Within GGA-PBEsol, rhombohedral Ni3 Sn2 Zr2 (space group No. 160) is found to have a heat of formation of -0.61 eV per atom. Within HISS+SOC, the (0 1 0) surface of orthorhombic La2 O1 S2 (space group No. 36) (15.3 Å film) is found to have an electron affinity of 2.28 eV. Within r²SCAN, a neutral Sb-on-Pd antisite (site 3 of 3) in Ca2Pd3Sb4 (space group I4/mmm) (36-atom cell) is found to have a mean radial displacement of the defect's first coordination shell (positive outward) of 0.288 Å and a largest displacement magnitude among host-lattice atoms of 0.457 Å. The (001) surface of ZrNb2Mo2 (space group Cmcm) (4.7 Å film) was studied in LDA (remark: doubtful: it includes the strain energy of another functional's geometry), where its surface energy γ equals 2.55 J/m^2. tetragonal Mo1 W5 (space group No. 123) was studied in r²SCAN, where its heat of formation equals 0.00 eV per atom. tetragonal Pd2 Sc2 Sn1 (space group No. 127) was studied in r2SCAN+SOC, where its DOS near EF (about ±0.2 eV) equals 0.484 states/eV per atom. Within r²SCAN, hexagonal Ca1 Cd1 H1 P1 (space group No. 186) is found to have a lattice parameter a of 4.238 Å and a cell length c of 9.783 Å. Heusler TiNi2Al was studied in GGA-PBEsol, where its DOS near EF (about ±0.2 eV) equals 0.856 states/eV per atom and its avg. Fermi velocity vF equals 3.063 10⁵ m/s. Within LDA, the (0001) surface of rhombohedral Ni1 Pd3 Sb8 (space group No. 148) (3.7 Å film) (remark: doubtful) is found to have a work function φ of 4.55 eV. Within HSE, a substitutional carbon impurity at the nitrogen site in tetragonal Ba2 N1 Ru1 Zn1 (space group No. 123) (1 in 6) is found to have a substitutional energy of 1.89 eV. A neutral Ti vacancy (next to 12 Fe, 3 Pt and 1 Ti) in Ti3Fe8Pt (space group P3m1) (36-atom cell, from the pure elements) was studied in r2SCAN+rVV10 (remark: doubtful: it includes the strain energy of another functional's geometry), where its E_form equals 3.77 eV. The (0 1 0) surface of orthorhombic Co3 Fe1 Pd3 (space group No. 44) (5.3 Å film) was studied in HSE (remark: doubtful: the run may have ended in a false, metastable or unconverged electronic or spin state), where its net magnetic moment μ equals 1.52 μB per atom. The (0 0 1) surface of orthorhombic Nb2 Si6 Ta1 (space group No. 21) (6.6 Å film) was studied in r²SCAN, where its DOS near EF (about ±0.2 eV) equals 0.791 states/eV per atom. A substitutional gold impurity at the platinum site (11-fold site) in trigonal Ge1 Pt2 (space group No. 157) (1 in 18) was studied in PET-OMat-S (machine-learned potential), where its substitutional energy equals 0.43 eV. A neutral tin-on-selenium antisite defect (site 5 of 5) in trigonal S3 Se5 Sn2 Zr2 (space group No. 156) (36-atom cell) was studied in AK13, where its maximum local spin moment equals 0.819 μB. Within r²SCAN, a substitutional silicon impurity at the phosphorus site (site 2 of 3) in monoclinic As1 In6 P3 Sb2 (space group No. 6) (1 in 6) is found to have a lattice parameter a of 7.627 Å, a unit-cell edge length b of 4.284 Å, a cell length c of 10.74 Å, a mean dopant-site bond length (CN = 4) of 2.583 Å and a lattice volume change on a per-atom basis of 0.336 %. A substitutional tantalum impurity at the hafnium site (next to 5 Hf, 4 Rh and 4 Zr) in tetragonal Hf3 Rh2 Zr1 (space group No. 99) (1 in 12) was studied in LDA (remark: doubtful: it includes the strain energy of another functional's geometry), where its substitutional energy equals 0.47 eV. orthorhombic Mg5 Rh6 Si1 (space group No. 65) was studied in r²SCAN, where its mean atomic volume equals 14.2 Å³/atom. Within optB88-vdW, rhombohedral Li5 Na1 O6 (space group No. 155) is found to have a mean atomic volume of 9.3 Å³/atom. As measured, undoped BAs (cubic (zinc blende), F-43m) has a band gap of 1.82 eV (single crystal, 300 K, UV-visible absorption). A substitutional phosphorus impurity at the boron site in c-BAs (1 in 27) was studied in r2SCAN+rVV10, where its calculated width of the largest electronic gap close to EF equals 0.761 eV and its calculated gap between the highest occupied and lowest unoccupied levels equals 0.000 eV. trigonal In1 Se3 Y1 (space group No. 156) was studied in LDA (remark: doubtful: it includes the strain energy of another functional's geometry), where its heat of formation equals -1.17 eV per atom. Within M11-L, a neutral B interstitial in TiCuAl6 (space group P4/mmm) (32-atom cell) is found to have a DOS near EF (about ±0.4 eV) of 0.484 states/eV per atom. Within GGA-PBEsol, the (10-10) surface of rhombohedral Ir1 Ni1 (space group No. 166) (4.6 Å film) is found to have a DOS near EF (about ±0.2 eV) of 2.013 states/eV per atom. BaSr2S3 (space group C2/c) was studied in HSE12s, where its calculated VBM–CBM gap equals 3.31 eV. Within r²SCAN, a neutral Fe vacancy (next to 4 Fe, 4 Ni and 4 Pt) in MnFe2PtNi2 (space group P4mm) (54-atom cell) (remark: not the ground state) is found to have a DOS near EF (about ±0.4 eV) of 0.670 states/eV per atom, a spin polarisation near the Fermi level of -54.57 %, a M_tot per cell of 104.7 μB and a maximum local spin moment of 3.903 μB. The (10-10) surface of rhombohedral N3 Na1 (space group No. 166) (7.4 Å film) was studied in rMS-RPBEl, where its ionization potential (IP) equals 3.82 eV. AgAuSn (space group F-43m) was studied in HSE12s, where its DOS near EF (about ±0.4 eV) equals 0.338 states/eV per atom. The (101) surface of Sr2Cu (space group I4/mcm) (10.3 Å film) was studied in r2SCAN+SOC, where its DOS near EF (about ±0.2 eV) equals 0.826 states/eV per atom. Within r2SCAN+D3(BJ)-ATM, the (1 0 0) surface of monoclinic Cu2 Ge3 O8 (space group No. 12) (9.6 Å film) (remark: not the ground state) is found to have a net magnetic moment μ of 0.15 μB per atom. Within r²SCAN, the (1 0 0) surface of tetragonal Cu3 Ni4 Ti1 (space group No. 139) (7.3 Å film) is found to have a DOS near EF (about ±0.2 eV) of 0.555 states/eV per atom. Within AM05, a neutral sulfur vacancy (site 3 of 3) in hexagonal Co1 Ga1 La3 S7 (space group No. 173) (24-atom cell, from the pure elements) (remark: doubtful: it includes the strain energy of another functional's geometry) is found to have an E_form of 2.90 eV. tetragonal Ni1 Pt1 Si4 (space group No. 123) was studied in r2SCAN+rVV10, where its DOS near EF (about ±0.4 eV) equals 0.267 states/eV per atom.